r²SCAN gives LiPdH (space group I41md) an α²F-weighted log-average phonon energy from r2SCAN of 29.1 meV, a London magnetic penetration depth of the defect-free crystal from r2SCAN of 59 nm, a r2SCAN superconducting coherence length in the clean limit of 199 nm, a r2SCAN superconducting gap anisotropy on the Fermi surface of 64 % and a λ⟨ω²⟩ (r2SCAN) of 2189 meV². r²SCAN+rVV10 predicts that Rb2ThBr6 (space group #14) has a frequency of the highest optical mode at q = 0 neglecting LO–TO splitting of 194 1/cm, a position of the strongest Raman peak between 120 and 400 cm⁻¹ of 186 1/cm, a scattering efficiency S of the strongest band at Raman shifts from 120 to 400 cm⁻¹ of 146.1 10⁻⁹ per cm and steradian, a total Raman efficiency S$_{tot}$ in the 120–400 cm⁻¹ window without LO lines of 150.0 10⁻⁹ per cm and steradian and an integrated intensity of the strongest Raman peak between 120 and 400 cm⁻¹ relative to the whole spectrum of 29 %. the Bethe-Salpeter equation (on r²SCAN's bands) gives K2BaO2 (space group P-3m1) a lowest singlet exciton binding energy from the Bethe–Salpeter equation of 0.665 eV, an energy offset ΔE of the lowest optically bright exciton from the lowest singlet state of 0.000 meV, an energy of the first non-dark singlet exciton relative to the lowest singlet of 0.000 meV, a total oscillator strength per unit volume of the lowest-energy bright exciton of 2.52 per nm³, a first bright exciton's oscillator strength in its most strongly absorbed polarisation of 3.8 per nm³ and an exciton singlet–triplet splitting of 218.8 meV. r²SCAN gives Ta$_{2}$O$_{5}$ (space group Pmmn) (temperature: 300) a relative coherence contribution to the lattice thermal conductivity at room temperature (BTE, r2SCAN) of 5 % and a 4-phonon to total scattering rate ratio for heat-carrying modes (phonon BTE, r2SCAN, 300 K) of 11 %. GGA-PBE predicts that Ti2Au2Cd5 (space group I4/mmm) has an average volume per atom of 20.1 Å³ per atom. r²SCAN, static, by perturbation theory gives KY(CO$_{3}$)F$_{2}$ (space group R3m) a powder-averaged static SHG coefficient of 1.82 pm/V and a max. static d$_{eff}$ (all polarizations parallel) of 2.64 pm/V. r²SCAN+rVV10 gives Rb$_{4}$Pt$_{2}$In (space group R$\bar{3}$m) a ΔE$_{f}$ of -0.01 eV atom⁻¹. HSE predicts that K3AgGe4 (space group Pmmn) has a calculated E$_{g}$ of 1.29 eV. DFT-LDA gives Tc$_{5}$Pt$_{4}$B$_{3}$ (space group P3m1) an attenuation length at a wavelength of 30.4 nm from time-dependent DFT of 11.4 nm, an attenuation length at a wavelength of 58.4 nm from time-dependent DFT of 4.4 nm, a reflectance at a wavelength of 30.4 nm from time-dependent density functional theory of 1.32 % and a reflectance at a wavelength of 58.4 nm from time-dependent density functional theory of 32.3 %. r²SCAN+rVV10 gives Ba$_{2}$MgH$_{6}$ (space group P$\bar{3}$m1) a net spin moment of 0.00 μB per atom. PBEsol, fully quasi-harmonic predicts that L12 ScAl3 (space group Pm-3m) has a mean linear thermal expansion coefficient at room temperature (full QHA, PBEsol) of 13.7 10⁻⁶/K. Experimentally, it has a linear thermal expansion coefficient of 16 10⁻⁶/K (polycrystal, 298 to 1173 K, push-rod dilatometry). r²SCAN gives Ba$_{2}$TiPoO$_{6}$ (space group R$\bar{3}$) a net spin moment of 0.00 μB per atom. HSE predicts that ZnPtF$_{6}$ (space group R$\bar{3}$) has a calculated min. direct gap of 4.37 eV. r²SCAN predicts that α-quartz-type AlPO$_{4}$ has a mass per unit volume of 2.62 g/cm^3, an energy relative to competing phases of -81 meV/atom and a cohesive energy of 5.90 eV atom⁻¹. In experiments on it, the density is 2.618 g/cm³ (berlinite, hexagonal, X-ray). r²SCAN predicts that Lu$_{2}$IrPt (space group P4/mmm) has an average volume per atom of 19.1 Å³ per atom. r²SCAN gives Hg$_{2}$PI (space group P$\bar{4}$m2) a ΔE$_{f}$ of -0.11 eV atom⁻¹. r²SCAN+rVV10 predicts that La3Mg (space group Pm-3m) has a mass per unit volume of 5.52 g/cm^3, an energy relative to competing phases of 25 meV/atom, a cohesive energy of 3.66 eV atom⁻¹ and a DOS at E$_{F}$ of 1.18 per eV per atom. r²SCAN predicts that Al$_{2}$S$_{3}$ (space group R$\bar{3}$c) has an ε$_{∞}$ of 6.44, a lowest optical phonon frequency at Γ of 174 1/cm, a wavenumber of the highest vibrational mode at the Brillouin zone center with TO–LO splitting of 487 1/cm and a mean polar phonon frequency of 285 1/cm. r²SCAN+rVV10 predicts that LiSrAs (space group Pnma) has a largest principal effective mass of holes of 0.97 m0, a vertical energy spacing from the valence band edge to the next band below of 0.11 eV, a minimum interband spacing to the next-higher band over near-edge electron states of 0.39 eV, a minimum splitting between the top two valence bands near the VBM of 0.05 eV and a mean effective mass m* of the heavier charge carrier of 0.49 m0. r²SCAN gives antiperovskite Sc$_{3}$AlN an electrical resistivity due to phonon scattering at room temperature in the direction of highest conductivity, calculated with r²SCAN of 22.66 μΩ-cm, a ratio of the largest to the smallest principal resistivity calculated with r2SCAN of 1, a r2SCAN electron-phonon resistivity at 77 K in the Ziman approximation of 1.74 μΩ-cm, a phonon-limited (1/ρ)(dρ/dT) at room temperature from r2SCAN of 0.42 % per K, a τ$_{Drude}$ (300 K, r2SCAN) of 22.5 fs and an intraband plasma energy at the r2SCAN level of 3.10 eV. r²SCAN+U gives Li$_{2}$MnF$_{6}$ (space group P321) (remark: the magnetic order is undecided) a net spin moment of 0.33 μB per atom. r²SCAN gives NaScTi$_{2}$N$_{4}$ (space group R$\bar{3}$m) a mass per unit volume of 4.22 g/cm^3 and a cohesive energy of 5.87 eV atom⁻¹. r²SCAN gives YPd$_{2}$Ga (space group Fm$\bar{3}$m) a spectral width of the hyperbolic region of 0.00 eV, a C* of 37, a CIELAB lightness of 76, a colour coordinate a* of 5, a b* component in CIE L*a*b* color space of 36 and a minimum plasma energy over polarizations of 5.89 eV. r²SCAN+D4 predicts that W$_{2}$MoTe$_{2}$Se$_{4}$ (space group Amm2) has a DOS effective mass of electrons m$_{de}$ of 0.80 m0, a minimum interband spacing to the next-higher band over near-edge electron states of 0.42 eV, an effective electron mass m$_{n}$* in the direction of lowest mass of 0.69 m0, a m*$_{e}$ along the heaviest axis of 0.81 m0, a splitting between the lowest and next conduction bands at the conduction band minimum of 0.59 eV and a m*$_{DOS}$,h of 2.32 m0.